First-principles data

tetragonal ordered Hf0.5Ti0.5SiS4 in I-4m2, no. 119, under uniaxial strain of -1.5% in the [100] direction by r²SCAN => strain energy E_s 1.911 meV/atom, uniaxial stress σ (positive in tension) -2.083 GPa
triclinic MoN2F4 in P-1, no. 2 by LDA+SOC => maximum atom-resolved spin moment 1.674 μB, maximum on-site orbital magnetic moment (absolute value) 0.181 μB
monoclinic ordered Si0.5Ge0.375Sn0.125 in Cm, no. 8, -3% biaxial strain parallel to (001) by WC => N(E) within ~0.2 eV of E_F 0.072 states/eV per atom
rhombohedral ordered Mg0.25Cd0.25Zn0.5Te in R3m, no. 160 by r2SCAN+D3(BJ)-ATM => average electron effective mass 0.13 m0
tetragonal NbTaTiC3 in P4mm, no. 99 by HSE06 => N(E) within ~0.4 eV of E_F 0.249 states/eV per atom
monoclinic ordered ZnS0.6Te0.4 in C2, no. 5, +3% [010] uniaxial strain, lateral dimensions fixed by r²SCAN => strain energy E_s 5.648 meV/atom, uniaxial stress σ (positive in tension) 2.605 GPa
cubic Ga2MgSr in Fm-3m, no. 225 by mBEEF => cell volume per atom 24 A^3/atom
BeZn3S4 in P-43m, +1.6% uniaxial strain along [001] by PBEsol (remark: without LO-TO splitting) => maximum zone-center phonon frequency (no LO-TO splitting) 504 cm-1
LaPtNiSi in R3m, on the lattice of LaPtNiAl by PBEsol => ρλ perpendicular to the c-axis 9.885 10⁻¹⁶ Ω m², product of resistivity and electron mean free path along the c direction 24.00 10⁻¹⁶ Ω m²
tetragonal ZrSrO2Te in P4mm, no. 99 by SevenNet-l3i5 (machine-learned potential) => Voigt–Reuss–Hill shear modulus 23.33 GPa, Young's modulus E in the Hill approximation 63.16 GPa, second-order elastic constant C11 149.8 GPa, second-order elastic constant C12 52.63 GPa, second-order elastic constant C13 53.74 GPa, second-order elastic constant C33 72.30 GPa
monoclinic Al3BP4 in Cm, no. 8 by PBEsol => cell volume per atom 18 A^3/atom
monoclinic CdAg2SiSe3Te in Cm, no. 8, +3% biaxial strain parallel to (100) by HSE06 => unit-cell parameter a 8.454 Å, b 8.594 Å, cell parameter along the c axis 7.653 Å, crystal density 5.294 g/cm3, nearest-neighbor distance averaged over all atoms 2.480 Å, shortest Ag–neighbor distance in the first coordination shell 2.701 Å
tetragonal PtS, -1.6% biaxial strain parallel to (110) by PET-OMat-S (machine-learned potential) => cell volume per atom 19 A^3/atom [experiment: unstrained PtS (P42/mmc): volume = 18.36 Å³/atom (diffraction)]
cubic ordered RbCd0.5Zn0.5F3 in Fm-3m, no. 225 by PBEsol+D3 => formation energy -2.5 eV per atom
A15 InNb3, +1% biaxial strain parallel to (110) by PBEsol => N(E) within ~0.2 eV of E_F 1.466 states/eV per atom, strain energy E_s -0.644 meV/atom, ⟨σ_∥⟩ (tension positive) 0.360 GPa
rhombohedral HgCaCl2 in R-3m, no. 166 by RPA@r2SCAN => formation energy -2.0 eV per atom
ZrZn2 in P63/mmc by r²SCAN => crystal density 7.304 g/cm3, nearest-neighbor distance averaged over all atoms 2.689 Å, unit-cell parameter a 4.564 Å, cell parameter along the c axis 5.596 Å, avg. NN distance at the Zr site (14 neighbors) 3.066 Å [experiment: ZrZn2 (cubic, Fd-3m): density = 7.16 g/cm³]
hexagonal Ga4Sc3Si2 in P-62m, no. 189 by PBEsol (remark: without LO-TO splitting) => maximum zone-center phonon frequency (no LO-TO splitting) 320 cm-1
trigonal VMoS2Se2 in P3m1, no. 156, P = 2 GPa by rVV10 => total magnetic moment per atom 0.1 μ_B/atom
tetragonal Cu2AgSbTe4 in I-42m, no. 121 by LDA (remark: without LO-TO splitting) => maximum zone-center phonon frequency (no LO-TO splitting) 194 cm-1
Cd2HgS2Te in P3m1 by PBEsol => lowest zone-center optical phonon frequency (negative if imaginary) 21.47 cm-1
Zr6ScGa2O3 in C2/m by BEEF-vdW => formation energy -1.3 eV per atom
In2Al5P3As4 in R3m by HSE06 => cell volume per atom 23 A^3/atom
rhombohedral ordered CdS0.4Se0.6 in R3m, no. 160, +0.5% biaxial strain parallel to (0001) by r2SCANh => calculated lowest direct bandgap 1.601 eV
AgAl5 in C2/m by r2SCAN+rVV10 => cell volume per atom 16 A^3/atom
cubic GaPdRuZr in F-43m, no. 216 by PBEsol => lowest zone-center optical phonon frequency (negative if imaginary) 141.8 cm-1
monoclinic SnW2Se3S2Te in Cm, no. 8 by optPBE-vdW => cell volume per atom 24 A^3/atom
β-Ga2Se3, -0.8% biaxial strain parallel to (001) by DD-r2SCANH => calculated lowest direct bandgap 2.450 eV [experiment: unstrained Ga2Se3 (β, Cc): band gap = 1.98 eV (300 K, electrical)]
rhombohedral GaV2C in R3m, no. 160 by HSE06 => N(E) within ~0.2 eV of E_F 0.423 states/eV per atom, Fermi-surface average of v_F 4.140 10⁵ m/s
monoclinic ordered ZrTa0.5Nb0.5O4F in P2, no. 3, +2.25% biaxial strain parallel to (001) by r²SCAN => strain energy E_s 12.74 meV/atom, ⟨σ_∥⟩ (tension positive) 6.550 GPa
monoclinic ordered La3As1.5P0.5 in Cm, no. 8, under uniaxial strain of +0.5% in the [100] direction by SevenNet-0 (machine-learned potential) => cell volume per atom 33 A^3/atom
Sc2BAlN4 in P3m1 by PBEsol => cell volume per atom 11 A^3/atom